Simulation summary

## Al1 Li1 Se2 in No. 122
DFT-HSE06 results
computed E_g^dir: 3.966 eV
measured: Al1 Li1 Se2 (Pna21): band gap 3.6 eV (powder, optical band gap)

## CsOsF6 in R-3, +3% uniaxial strain along [1-100]
DFT-HSE06 results
computed bandgap: 3.70 eV